Calculations on BaSiSr (Pnma) with HSE06 yield a calculated direct band gap of 0.384 eV. Calculations on As$_{3}$Ga$_{5}$InN$_{3}$ (P3m1) with HSE06 yield a calculated E$_{g}$ of 0.00 eV. With PET-MAD-S 1.6+D3(BJ) (machine-learned potential), we obtain for hexagonal La$_{2}$O$_{3}$ (P-3m1) a V/N of 16.1 Å³/atom. Experimentally, La2O3 (Ia-3) has a volume of 18.62 Å³/atom (diffraction). With PET-MAD-S 1.6 (machine-learned potential), we obtain for AgPt2Zn2Ga2 (R-3m) an incompressibility of 108 GPa. With PBEsol, we obtain for YScC (P2/m) a density of states within about 0.4 eV of the Fermi energy of 0.811 states/eV per atom, a highest Γ-point phonon frequency of the simulation cell of 542.1 cm^-1 and a mixing energy relative to Y$_{2}$C and Sc$_{2}$C in the R-3m structure of 18.39 meV per atom. Calculations on Se$_{3}$Sr$_{4}$Te (P4/mmm) with r2SCAN+D3(BJ) yield a minimum optical phonon frequency ω$_{min}$ at the Γ point (imaginary modes negative) of 44.14 cm^-1, an average high-frequency dielectric constant of 4.909, a directionally averaged long-wavelength refractive index of 2.216 and a birefringence Δn (n$_{e}$ − n$_{o}$) of -0.008. With PBEsol, we obtain for Sr2Ge3Al5 (P-4m2) a minimum optical phonon frequency ω$_{min}$ at the Γ point (imaginary modes negative) of 57.94 cm^-1, a phonon-limited basal-plane resistivity at room temperature of 30.48 micro-ohm cm, a phonon-limited electrical resistivity ρ$_{c}$ at room temperature of 159.0 micro-ohm cm, an electron-phonon mass enhancement parameter λ of 0.924 and an electronic MFP λ$_{e}$ (T = 300 K) of 3.919 nm. With PET-MAD-S 1.6 (machine-learned potential), we obtain for CuLaYZn (F-43m) an incompressibility of 58 GPa. With HSE06, we obtain for KSe$_{4}$TeTl (Cm) a calculated E$_{g}$ of 1.32 eV. Calculations on Ba$_{4}$H$_{4}$SSe (Cmmm) with r2SCAN yield a highest Γ-point phonon frequency of the simulation cell of 915.8 cm^-1 and a mixing energy relative to Ba$_{2}$SeH$_{2}$ and Ba$_{2}$SH$_{2}$ in the I4/mmm structure of 3.532 meV per atom. Calculations on Al$_{2}$As$_{3}$Ga (I-4m2) (+1% uniaxial deformation along [001]) with r2SCAN yield an elastic strain energy of 0.588 meV per atom and a uniaxial normal stress (compression negative) of 0.855 GPa. Calculations on Al$_{2}$AsPSi$_{2}$ (Cm) with PBEsol (remark: doubtful) yield an average high-frequency dielectric constant of 10.66 and a directionally averaged long-wavelength refractive index of 3.266. With MACE-MPA-0 (machine-learned potential), we obtain for WMnAl (I4mm) (on the lattice of CrMnAl) (remark: without LO-TO splitting) a top zone-centre optical mode of 410 cm^-1. With MACE-MPA-0 (machine-learned potential), we obtain for CuLaOTe (P4/nmm) a formation energy per atom of -1.97 eV atom⁻¹. Calculations on PdScSnZn (F-43m) with HSE12s+SOC yield a density of states within about 0.2 eV of the Fermi energy of 0.396 states/eV per atom and an average Fermi velocity of 7.042 10⁵ m/s. Calculations on Li$_{3}$Se$_{2}$Te$_{2}$V (Cmm2) with LDA (remark: doubtful: it includes the strain energy of another functional's geometry) yield a formation energy per atom of -0.71 eV atom⁻¹.